Calculated properties

DFT-PBEsol gives Co5Ni2SiGe3 (P-6m2) (at 12 GPa) a unit-cell edge length a of 3.822 Å, a unit-cell parameter c of 9.560 Å, a theoretical density of 9.034 g cm⁻³, a mean NN distance of 2.266 Å, a distance from silicon to the closest atom in its first coordination shell of 2.207 Å and a distance from Si to its farthest first-shell neighbor of 2.499 Å.

DFT-PBEsol predicts that TiIrCo2Si4 (Pm) (at 8 GPa) has a unit-cell edge length a of 5.046 Å, a cell parameter along the b axis of 3.648 Å, a unit-cell parameter c of 5.632 Å, a theoretical density of 8.195 g cm⁻³, a mean NN distance of 2.382 Å and a distance from titanium to the closest atom in its first coordination shell of 2.470 Å.

DFT-PBEsol predicts that willemite-II Si3N4 (I-43d) (at 3 GPa) has a unit-cell edge length a of 6.432 Å, a theoretical density of 3.501 g cm⁻³, a mean NN distance of 1.742 Å, a distance from nitrogen to the closest atom in its first coordination shell of 1.742 Å, a distance from N to its farthest first-shell neighbor of 1.742 Å and a volumetric change of -1.128 %. Experimentally, Si3N4 (β, P63/m) at ambient pressure has a density of 3.2 g/cm³ (whisker).

DFT-PBE gives NiCu (P-6m2) a unit-cell edge length a of 2.509 Å, a unit-cell parameter c of 4.168 Å, a theoretical density of 8.932 g cm⁻³, a mean NN distance of 2.509 Å and a minimum pair distance r_min around Ni sites of 2.509 Å.

DFT-PBEsol gives a 2D sheet of HfZrSe3Te a unit-cell edge length a of 3.762 Å, a cell parameter along the b axis of 6.517 Å, a mean NN distance of 2.687 Å, a height difference Δz between the highest and lowest atoms of 3.415 Å, a distance from hafnium to the closest atom in its first coordination shell of 2.632 Å and a distance from Hf to its farthest first-shell neighbor of 2.885 Å.

DFT-PBEsol gives gahnite (zinc aluminate) (+1.5% uniaxial strain along [111]) a unit-cell edge length a of 8.136 Å, a theoretical density of 4.524 g cm⁻³, a mean NN distance of 1.930 Å, a distance from aluminum to the closest atom in its first coordination shell of 1.921 Å, a distance from Al to its farthest first-shell neighbor of 1.932 Å and a mean transverse normal strain of -0.322 %. When unstrained ZnAl2O4 (H1_1 (spinel type), Fd-3m) is measured, a = 8.1 Å (diffraction). When unstrained ZnAl2O4 (gahnite, Fd-3m) is measured, the density is 4.55 g/cm³ (specific gravity of mineral).

PBE+U predicts that Mg2FeIrO6 (P21/c) has a unit-cell edge length a of 5.139 Å, a cell parameter along the b axis of 5.307 Å, a unit-cell parameter c of 9.127 Å and an angle β between the conventional lattice vectors a and c of 123.9 deg.

DFT-PBE predicts that TiTaRuCu (F-43m) has a unit-cell edge length a of 6.244 Å, a theoretical density of 10.73 g cm⁻³, a mean NN distance of 2.704 Å, a distance from copper to the closest atom in its first coordination shell of 2.704 Å and a distance from Cu to its farthest first-shell neighbor of 2.704 Å.

DFT-PBE gives InAl2P3 (Pmm2) (-3.6% biaxial strain in the (010) plane) a unit-cell edge length a of 3.848 Å, a cell parameter along the b axis of 12.30 Å, a unit-cell parameter c of 5.444 Å, a theoretical density of 3.373 g cm⁻³, a mean NN distance of 2.376 Å and a distance from aluminum to the closest atom in its first coordination shell of 2.331 Å.

DFT-PBEsol predicts that La2V2O9 (C2/m) (at 7.5 GPa) has a unit-cell edge length a of 14.61 Å, a cell parameter along the b axis of 3.676 Å, a unit-cell parameter c of 6.214 Å, a theoretical density of 5.394 g cm⁻³, a mean NN distance of 1.896 Å and a distance from lanthanum to the closest atom in its first coordination shell of 2.250 Å.

DFT-PBE predicts that DyNiGa3 (Cmcm) has a unit-cell edge length a of 5.924 Å, a cell parameter along the b axis of 10.18 Å and a unit-cell parameter c of 5.844 Å.

DFT-PBEsol predicts that Na2ScBiSb (P4/nmm) (at 1 GPa) has a unit-cell edge length a of 4.196 Å, a unit-cell parameter c of 16.51 Å, a theoretical density of 4.816 g cm⁻³, a mean NN distance of 3.008 Å, a distance from bismuth to the closest atom in its first coordination shell of 2.984 Å and a distance from Bi to its farthest first-shell neighbor of 3.407 Å.

DFT-PBEsol predicts that LiAgP2Te6 (C2) has a unit-cell edge length a of 11.82 Å, a cell parameter along the b axis of 7.609 Å, a unit-cell parameter c of 7.138 Å, a theoretical density of 5.639 g cm⁻³, a mean NN distance of 2.584 Å and an angle β between the conventional lattice vectors a and c of 120.2 deg.

DFT-PBE predicts that Co2NiSi6 (P-3m1) has a unit-cell edge length a of 3.791 Å, a unit-cell parameter c of 9.349 Å, a theoretical density of 4.925 g cm⁻³, a mean NN distance of 2.304 Å, a distance from silicon to the closest atom in its first coordination shell of 2.285 Å and a distance from Si to its farthest first-shell neighbor of 2.687 Å.

PBE+D3(BJ) gives TaWS2Se2 (P3m1) (+1.5% biaxial strain in the (0001) plane) a unit-cell edge length a of 3.338 Å, a unit-cell parameter c of 12.29 Å, a theoretical density of 8.216 g cm⁻³, a mean NN distance of 2.491 Å, a distance from sulfur to the closest atom in its first coordination shell of 2.437 Å and a distance from S to its farthest first-shell neighbor of 2.462 Å.

PBE+U predicts that Sr2MnP2O9 (P21/m) has a unit-cell edge length a of 8.117 Å, a cell parameter along the b axis of 5.660 Å, a unit-cell parameter c of 8.905 Å and an angle β between the conventional lattice vectors a and c of 115.9 deg.

DFT-PBEsol gives Fe2CoPt3Ni2 (Pmm2) a unit-cell edge length a of 3.707 Å, a cell parameter along the b axis of 3.719 Å, a unit-cell parameter c of 7.299 Å, a theoretical density of 14.41 g cm⁻³, a mean NN distance of 2.581 Å and a distance from platinum to the closest atom in its first coordination shell of 2.568 Å.

DFT (r2SCAN) predicts that WMoO6 (Imma) (at 4 GPa) has a unit-cell edge length a of 7.452 Å, a cell parameter along the b axis of 7.453 Å, a unit-cell parameter c of 7.892 Å, a theoretical density of 5.694 g cm⁻³, a mean NN distance of 1.808 Å and a distance from molybdenum to the closest atom in its first coordination shell of 1.722 Å.

DFT-PBE predicts that zinc-blende SnGe (-1% uniaxial strain along [111]) has a unit-cell edge length a of 6.202 Å, a theoretical density of 5.327 g cm⁻³, a mean NN distance of 2.679 Å, a distance from tin to the closest atom in its first coordination shell of 2.679 Å, a distance from Sn to its farthest first-shell neighbor of 2.688 Å and a mean transverse normal strain of 0.211 %.

DFT-PBEsol predicts that FeNiBi2 (Cmmm) has a unit-cell edge length a of 5.393 Å, a cell parameter along the b axis of 9.780 Å, a unit-cell parameter c of 8.896 Å, a theoretical density of 11.31 g cm⁻³, a mean NN distance of 2.703 Å and a distance from nickel to the closest atom in its first coordination shell of 2.697 Å.

DFT-PBE predicts that β-tin nitride (+3% uniaxial strain along [0001]) has a unit-cell edge length a of 8.867 Å, a unit-cell parameter c of 3.575 Å, a theoretical density of 5.622 g cm⁻³, a mean NN distance of 2.060 Å, a distance from nitrogen to the closest atom in its first coordination shell of 2.047 Å and a distance from N to its farthest first-shell neighbor of 2.079 Å. Experimentally, unstrained Sn3N4 (γ, spinel, Fd-3m) has a density of 7.42 g/cm³.

DFT-PBE gives Sr2HfTiO6 (I4/m) a unit-cell edge length a of 5.670 Å, a unit-cell parameter c of 8.121 Å, a theoretical density of 6.329 g cm⁻³ and a mean NN distance of 2.123 Å.

DFT-PBEsol predicts that KCuVN2 (P-4m2) has a unit-cell edge length a of 3.491 Å, a unit-cell parameter c of 6.144 Å, a theoretical density of 4.028 g cm⁻³ and a mean NN distance of 2.133 Å.

DFT-PBEsol predicts that argutite (germanium dioxide) has a unit-cell edge length a of 4.428 Å, a unit-cell parameter c of 2.884 Å, a theoretical density of 6.145 g cm⁻³, a mean NN distance of 1.884 Å, a distance from germanium to the closest atom in its first coordination shell of 1.884 Å and a distance from Ge to its farthest first-shell neighbor of 1.918 Å. In the lab, it shows a = 4.396 Å (298 K, X-ray powder diffraction) and a density of 6.2777 g/cm³ (rutile, 298 K, X-ray density).

DFT-PBE predicts that Ti4NiCu3Al4 (Pm) has a unit-cell edge length a of 4.975 Å, a cell parameter along the b axis of 8.067 Å, a unit-cell parameter c of 4.981 Å, a theoretical density of 5.192 g cm⁻³, a mean NN distance of 2.548 Å and an angle β between the conventional lattice vectors a and c of 118.6 deg.

DFT-PBEsol predicts that a 2D sheet of WMoSe4 has a unit-cell edge length a of 3.269 Å, a cell parameter along the b axis of 5.663 Å, a mean NN distance of 2.518 Å and a height difference Δz between the highest and lowest atoms of 3.338 Å.

DFT (r2SCAN) gives SnWO5 (Cc) (-2% uniaxial strain along [010]) a unit-cell edge length a of 13.08 Å, a cell parameter along the b axis of 4.752 Å, a unit-cell parameter c of 5.568 Å, a theoretical density of 7.609 g cm⁻³, a mean NN distance of 1.874 Å and a distance from tin to the closest atom in its first coordination shell of 1.945 Å.

DFT-PBE predicts that ScGaAlN3 (Imm2) (+1% biaxial strain in the (001) plane) has a unit-cell edge length a of 3.057 Å, a cell parameter along the b axis of 4.431 Å, a unit-cell parameter c of 9.002 Å, a theoretical density of 5.003 g cm⁻³, a mean NN distance of 2.094 Å and a distance from gallium to the closest atom in its first coordination shell of 2.078 Å.

DFT-PBE gives ErCo3C4 (P63/m) a unit-cell edge length a of 7.761 Å and a unit-cell parameter c of 3.136 Å.

DFT-PBEsol gives InAl2N3 (Cm) (+2% biaxial strain in the (010) plane) a unit-cell edge length a of 17.27 Å, a cell parameter along the b axis of 3.192 Å, a unit-cell parameter c of 5.383 Å, a theoretical density of 4.719 g cm⁻³, a mean NN distance of 1.943 Å and a distance from nitrogen to the closest atom in its first coordination shell of 1.861 Å.

DFT-PBE predicts that Dy2Mn3Ni (Cmcm) has a unit-cell edge length a of 5.312 Å, a cell parameter along the b axis of 8.653 Å and a unit-cell parameter c of 8.757 Å.

DFT-PBE gives LaYCr2O6 (R3) (+1% uniaxial strain along [0001]) a unit-cell edge length a of 5.506 Å, a unit-cell parameter c of 13.24 Å, a theoretical density of 6.133 g cm⁻³, a mean NN distance of 2.048 Å, a distance from chromium to the closest atom in its first coordination shell of 1.975 Å and a distance from Cr to its farthest first-shell neighbor of 2.002 Å.